Simulation summary

We ran LDA on CaGa2Sb (P4/mmm) and found that its atomic volume is 21 A^3/atom.
When Al2MgN (P6_3/mmc) is calculated with PBEsol, the atomic volume is 13 A^3/atom.
We ran PET-OMat-S (machine-learned potential) on Hf2NbGe2 (P4/mbm) and found that its atomic volume is 18 A^3/atom.
We ran PBEsol on zinc-blende InSb (F-43m) and found that its atomic volume is 34 A^3/atom. In experiments on it, the volume is 34.12 Å³/atom (diffraction).
When Ge4Ni2Pd (R-3m) is calculated with r2SCAN, the atomic volume is 15 A^3/atom.
We ran LDA on ordered Si0.75Ge0.25C (Amm2) (external pressure of 6 GPa) and found that its atomic volume is 11 A^3/atom.
When chalcostibite CuS2Sb is calculated with HSE06, the atomic volume is 21 A^3/atom. In the lab, it shows a volume of 20.70 Å³/atom (diffraction).
We ran SevenNet-0+D3(BJ) (machine-learned potential) on O2Si (P2_1/c) (remark: doubtful) and found that its atomic volume is 16 A^3/atom. In the lab, O2Si (P3221) shows a volume of 12.57 Å³/atom (diffraction).
When W2FeB2 (P4/mbm) is calculated with LAK (remark: doubtful), the atomic volume is 11 A^3/atom.
When HfSe6TiV (Cm) (ε_[010] = +3%, uniaxial) is calculated with rev-vdW-DF2, the atomic volume is 22 A^3/atom.
When Cr3Fe2O8 (R3m) is calculated with PBEsol, the atomic volume is 10 A^3/atom.
We ran EAM (force field) on Co4Fe3Pd (Pm) ((001)-plane biaxial strain: -1.5%) and found that its atomic volume is 12 A^3/atom.
When AsIn7P2Sb4 (R3m) is calculated with r2SCAN, the atomic volume is 31 A^3/atom.
We ran r2SCAN on Cl5Cs2Tl (I4mm) and found that its atomic volume is 37 A^3/atom. As measured, Cl5Cs2Tl (Pnma) has a volume of 32.49 Å³/atom (diffraction).
We ran r2SCAN on AlO4V (I4_1/amd) and found that its atomic volume is 11 A^3/atom.
When Au2CZr2 (R-3m) is calculated with vdW-DF-cx, the atomic volume is 17 A^3/atom.